Simulation summary

According to N12-SX, trigonal ordered Ge0.75Si0.25 (space group P3m1) (-2% biaxial strain in the (0001) plane) has a calculated smallest direct gap of 1.058 eV.

According to optB88-vdW, monoclinic Tl3In2Cl2Br3 (space group Cm) has a volume of 35.8 Å³ per atom.

According to r2SCAN+rVV10, rhombohedral BaRh2Sb (space group R-3m) has a density of states within about 0.2 eV of the Fermi level of 0.403 states/eV per atom and a mean Fermi velocity of 4.362 10⁵ m/s.

At the r2SCAN level, orthorhombic In4AlP4As (space group Imm2) (+3% biaxial strain in the (010) plane) shows a lowest optical phonon at the zone centre (negative if imaginary) of 52.86 cm⁻¹.

At the HSE06+D3 level, monoclinic TiSe2Br2 (space group C2/m) shows a calculated band gap of 1.79 eV.

At the WC level, orthorhombic ordered Mo0.5W0.5Ge2 (space group Cmmm) shows a density of states within about 0.2 eV of the Fermi level of 0.272 states/eV per atom.

According to r2SCAN, Sr2SbBr (space group R-3m) has a lattice constant a of 4.802 Å, a lattice constant c of 22.26 Å, a density of 4.225 g/cm³, a mean distance to the nearest neighbour of 3.290 Å and a mean distance from Sb to its 6 nearest neighbours of 3.241 Å.

According to EAM (force field), tetragonal CoAu3 (space group P4/mmm) (remark: not the ground state; without LO-TO splitting) has a highest zone-center phonon of 204 cm⁻¹.

According to LDA, Zr4ZnSn (space group I422) (remark: doubtful: it includes the strain energy of another functional's geometry) has a formation energy of -0.31 eV per atom.

At the rigid-ion Morse (force field) level, BaAl2O4 (space group Ama2) (+1% biaxial strain in the (001) plane) shows a volume of 14.6 Å³ per atom. Experimentally, unstrained BaAl2O4 (P6322) has a volume of 14.88 Å³/atom (diffraction).

At the r2SCAN level, cubic HgTe (space group F-43m) (-3% biaxial strain in the (001) plane) shows an energy relative to the unstrained cell of 7.771 meV/atom and a mean in-plane stress, positive in tension of -1.208 GPa.

According to r2SCAN+D3(BJ), tetragonal Ga2AlPAs2 (space group I-4m2) has a hole mass (harmonic mean over directions) of 0.208 m_e.

According to PBEsol+DMFT, hexagonal Au3Pd2In (space group P-6m2) has a largest lasting moment of a d shell in the paramagnet of 0.009 μB, a largest instantaneous moment of a d shell of 0.632 μB and a mass enhancement of the quasiparticles of 1.014.

At the r2SCAN level, monoclinic RbKCaSnO4 (space group P2/m) (+3% biaxial strain in the (001) plane, other dimensions held) shows a static dielectric constant of 13.2.

At the MACE-MPA-0 (machine-learned potential) level, cubic RbSrMg4 (space group F-43m) shows a bulk modulus of 20 GPa.

According to HISS, rhombohedral ZrS2 (space group R-3m) has a calculated band gap of 2.04 eV. In experiments on ZrS2 (1T, P-3m1), the band gap is 1.7 eV.